DFT results

## Al4P2AsSb [Pmm2], at 0.5 GPa
rSCAN results
computed band gap: 0.81 eV

## Na2InSbI6 [R3]
DD-PBE0 results
computed band gap: 2.22 eV

## Pt5Ag3 [Cmmm]
HSE results
computed band gap: 0.00 eV

## Al3N2As [I-4m2]
LAK results
remark: doubtful: the gap is so narrow that the bands may be crossed or inverted
computed band gap: 0.10 eV

## ZrRhPdAu [Pmmm], +0.8% uniaxial strain along [010]
r2SCAN+SOC results
computed band gap: 0.00 eV

## BaSr2W2O9 [R3m]
r2SCAN+D3(BJ) results
computed band gap: 3.09 eV

## LuGaO3 [Imma], on the lattice of LuAlO3
LAK results
computed band gap: 5.22 eV

## GaAl5N5P [P3m1], +2% biaxial strain in the (0001) plane
HSE results
computed band gap: 0.00 eV

## BaPb3O4 [I4mm]
MN15-L results
computed band gap: 2.20 eV

## AgAlSe2 [P42/m]
DSH results
computed band gap: 4.30 eV
measured: AgAlSe2 (I-42d): band gap 2.55 eV

## CaZnMg2O4 [Pmm2]
HSE results
computed band gap: 4.18 eV

## HgAg2SiS4 [I-42m]
vdW-DF-C09 results
computed band gap: 0.64 eV

## Hg2Zn2Se3Te [Cm], +1.2% biaxial strain in the (001) plane
HSE results
computed band gap: 0.70 eV

## Y2BiSbS6 [Pm]
DD-r2SCANH results
computed band gap: 1.58 eV

## Mg2GeO4 [P-3m1]
HSE results
computed band gap: 5.41 eV
measured: Mg2GeO4 (spinel, Fd-3m): optical gap 5.1 eV (film, spectroscopic ellipsometry)

## Ni5Ge [Cmmm]
GGA-PBEsol results
computed band gap: 0.00 eV

## AgAl [Pnma]
GGA-PBEsol results
computed band gap: 0.00 eV

## La3Tl3S3TeSe2 [Cm], +1.8% shear strain between [100] and [010]
DD-r2SCANH results
computed band gap: 2.70 eV

## V3Ag [Cmmm]
HSE12s results
remark: doubtful: it relaxed to a cell whose proportions differ from the given one's by over 8%
computed band gap: 0.00 eV

## Be6TeO5 [P31m]
r²SCAN results
computed band gap: 3.70 eV

## Ga2SSe2 [Imm2], +2% biaxial strain in the (001) plane
M06 results
computed band gap: 2.95 eV

## MgSeO4 [I-4]
HISS results
computed band gap: 7.55 eV

## Cu2GaAlTe4 [I-42m]
HSE results
computed band gap: 1.05 eV
measured: Cu2GaAlTe4 (alloy, I-42d): band gap 1.42 eV (nanostructure)

## T-YNbO4
HSE results
computed band gap: 5.46 eV
measured: YNbO4 (monoclinic fergusonite, C2/c): band gap 4.55 eV (powder, UV-vis diffuse reflectance)

## Li7TaO6 [R3], +1.2% biaxial strain in the (0001) plane
HISS results
computed band gap: 6.92 eV

## MnRuNiAl [F-43m]
r2SCAN+rVV10 results
computed band gap: 0.00 eV

## Bi4SSe3Te2 [R3m]
EV93 results
computed band gap: 0.93 eV

## Mg4IrCu [I422]
LDA results
computed band gap: 0.00 eV

## MAX-phase Mo2GaC
LDA (VWN) results
computed band gap: 0.00 eV
measured: band gap 0 eV (a metal, no gap)

## Zn4S2SeTe [I-4]
r²SCAN results
computed band gap: 2.01 eV

## CrNiO3 [R-3]
r²SCAN results
computed band gap: 0.00 eV

## MgZn4S4Te [R3m]
r²SCAN results
computed band gap: 0.86 eV